Calculated properties

According to GGA-PBEsol, FeCo2Pt (space group C2/m) (on the lattice of FeCo2Ni) has a magnetic moment of 1.54 μB per atom.
At the GGA-PBEsol level, tetragonal Pb2ZrRuO6 (space group I4/m, No. 87) shows a magnetic moment of 0.20 μB per atom.
According to GGA-PBEsol, tetragonal YBaCuFeO5 (space group P4mm, No. 99) has a magnetic moment of 0.49 μB per atom.
At the DFT-LDA level, trigonal InFeSeTe (space group P3m1, No. 156) shows a magnetic moment of 0.51 μB per atom.
According to TPSS, cubic Co (space group Fm-3m, No. 225) has a magnetic moment of 1.68 μB per atom. In the lab, it shows a saturation moment per atom of 1.7 μB (fcc, approximate value).
According to GGA-PBEsol, monoclinic FePtNi2 (space group P2/m, No. 10) ((010) plane strained biaxially by +0.75%) has a magnetic moment of 1.16 μB per atom.
According to r²SCAN, rhombohedral Ba3RuFeO6 (space group R-3c, No. 167) has a magnetic moment of 0.55 μB per atom.
At the PBE+D3(BJ) level, SbVP2Cl2 (space group P-6m2) (on the lattice of SbVP2Br2) shows a magnetic moment of 0.04 μB per atom.
At the GGA-PBE level, CrNbN2 (space group P4/mmm) (-0.8% uniaxial strain along [001]) shows a magnetic moment of 0.55 μB per atom.
According to DFT-LDA, orthorhombic MnFe2Ru2Ni7 (space group Pmmm, No. 47) has a magnetic moment of 0.89 μB per atom.
At the DFT-LDA level, antiperovskite MnFe3N (uniaxially strained by -1% along [110]) shows a magnetic moment of 1.96 μB per atom.
At the GGA-PBEsol level, cubic Pb2FeBiO6 (space group Fm-3m, No. 225) (pressure: 5 GPa) (remark: not the ground state) shows a magnetic moment of 0.29 μB per atom.
According to GGA-PBE, tetragonal MnFe3 (space group P4/mmm, No. 123) has a magnetic moment of 1.74 μB per atom.
At the GGA-PBEsol level, rhombohedral LiMgZnMn3O8 (space group R3m, No. 160) shows a magnetic moment of 0.57 μB per atom.
According to GGA-PBEsol, orthorhombic Fe6Co5Pd (space group Pmmm, No. 47) has a magnetic moment of 2.14 μB per atom.
According to r²SCAN, L10 NiFe (space group P4/mmm, No. 123) ((001) plane strained biaxially by -0.5%) has a magnetic moment of 1.74 μB per atom. Measurements on unstrained NiFe (alloy, Fm-3m) find a saturation moment per atom of 1.64 μB (magnetic induction).